Computed values

- LuBi2O4Br [P4/mmm]: DFT (r2SCAN) cell volume per atom 17.1 Å³ per atom [measured: volume = 16.82 Å³/atom (diffraction)]